Calculated properties

[r2SCANh] orthorhombic Cu2TiTe3 [No. 59]: volume = 27.4 Å3/atom; vs experimental value: Cu2TiTe3 (C2/m): volume 23.34 Å³/atom (diffraction)
[r2SCAN+rVV10] trigonal Sn3As2Te [No. 164]: magnetization M = 0.00 μ_B/atom
[HSE06, with r2SCAN's spin-orbit correction] tetragonal HgGaAlGeAs4 [No. 113]: calculated energy gap of the photodiode's absorbing layer = 0.75 eV
[r2SCAN+U] tetragonal Bi2ZnTiO6 (bismuth zinc titanate) [No. 107]: crystal density = 7.82 g/cm^3
[r2SCAN] hexagonal HfFe6Sn6 [No. 191]: bulk modulus = 114 GPa
[r2SCAN] triclinic Li3Sc3Mo4S14 [No. 1]: crystal density = 3.49 g/cm^3, ΔE vs. competing phases = 69 meV atom⁻¹, energy of cohesion = 4.79 eV per atom
[r2SCAN's bands fitted to HSE06's (with spin-orbit coupling)] tetragonal CuScOSe [No. 129], temperature: 600, bands: hse06, carriers: holes, doping: 21: band-gap energy of the bands employed, from HSE06 with spin-orbit coupling (SOC) = 2.20 eV
[r2SCAN+rVV10] orthorhombic Ag3Al5Se9 [No. 33]: volume = 24.5 Å3/atom
[isotropic Eliashberg theory in r2SCAN] Zr2Nb4Pb [I4/mmm]: superconducting transition temperature from isotropic Eliashberg theory = 7.1 K
[r2SCAN] cubic CoNiBe2 [No. 225]: volume = 8.5 Å3/atom
[r2SCAN] MgGaAlO4 [P4122], (110) surface: surface formation energy = 1.32 J/m^2
[r2SCAN] orthorhombic CsRbPbSnBi2 [No. 19]: bulk modulus = 9 GPa